Simulation summary

InNbO4 (P2/c) | SCAN | calculated energy gap: 3.8 eV
cadmium thiogallate (CdGa2S4) | optB86b-vdW | calculated energy gap: 2.1 eV [lab value: band gap 3.4 eV (indirect, optical absorption)]
KY(TeO3)2 (Pnma) | BLYP | calculated energy gap: 3.5 eV
dysprosium gallium garnet (Dy3Ga5O12) (Ia-3d) | HSE06+D3 (remark: 4f levels left out) | calculated energy gap: 5.5 eV
antimony pentoxide (Sb2O5) (C2/c) | HSE06 | calculated energy gap: 2.4 eV [lab value: Sb2O5 (phase not stated): band gap 3.0 eV (anodic passive film on the metal)]
inverse spinel iron orthotitanate (Imma) | PBE+D3 (remark: D3 may have made this false) | calculated energy gap: 0.0 eV [lab value: Fe2TiO4 (Fd-3m): band gap 2.12 eV]
YPtSb (F-43m), on the r2SCAN structure | r²SCAN0 | calculated energy gap: 1.5 eV [lab value: band gap 0.16 eV (high-temperature resistivity)]
α-strontium metasilicate (C2/c) | r²SCAN0 | calculated energy gap: 7.5 eV